Simulation summary

With DFT-PBEsol, we obtain for B2NAs (space group P-4m2) a shear modulus (Hill average) of 174.1 GPa, a Young's modulus (Hill average) of 407.7 GPa, an elastic constant C11 of 438.6 GPa, an elastic constant C12 of 55.24 GPa, an elastic constant C13 of 106.8 GPa and an elastic constant C33 of 446.3 GPa.
Calculations on MoRu5 (space group P-6m2) with DFT-r2SCAN yield a density of states within about 0.2 eV of the Fermi level of 0.896 states/eV per atom, a Drude plasma energy (mean over directions) of 7.263 eV, a Drude plasma energy (in the basal plane) of 7.533 eV, a Drude plasma energy (along c) of 6.690 eV, a resistivity times mean free path, ρλ (mean over directions) of 5.593 10⁻¹⁶ Ω m² and a resistivity times mean free path, ρλ (in the basal plane) of 5.490 10⁻¹⁶ Ω m².
Experiment gives Ge (Fd-3m) a volume of 22.64 Å³/atom (298 K, diffraction). With DFT-r2SCAN, we obtain for diamond-cubic Ge (space group Fd-3m) a volume of 23 Å³/atom.
When unstrained BP (F-43m) is measured, the thermal conductivity is 490 W/(m K). When unstrained BP (zincblende, F-43m) is measured, the thermal conductivity is 4.6 W/(cm K). Calculations on zinc-blende boron monophosphide (-3% biaxial strain in the (111) plane) with PET-MAD-S 1.6 (machine-learned potential) yield a mean lattice thermal conductivity at 300 K of 643.5 W/(m K), a lattice thermal conductivity across the c axis at 300 K of 658.6 W/(m K), a lattice thermal conductivity along the c axis at 300 K of 613.4 W/(m K) and a mean lattice thermal conductivity at 300 K with a single isotope of each element of 728.1 W/(m K).
As measured, CaCO3 (R-3c) has a volume of 12.20 Å³/atom (diffraction). With rSCAN, we obtain for calcite (calcium carbonate) a volume of 12 Å³/atom.
With WC, we obtain for TiTaIr2 (space group P4/mmm) a density of states within about 0.2 eV of the Fermi level of 0.662 states/eV per atom and a mean Fermi velocity of 4.170 10⁵ m/s.
Calculations on ZnGeN2 (zinc germanium dinitride) (space group R-3m) with DFT (LDA) yield an electron effective mass of 0.45 m_e.
With PET-OMAD-S (machine-learned potential), we obtain for pyrite-type gold diantimonide (at 8 GPa) a bulk modulus of 123 GPa.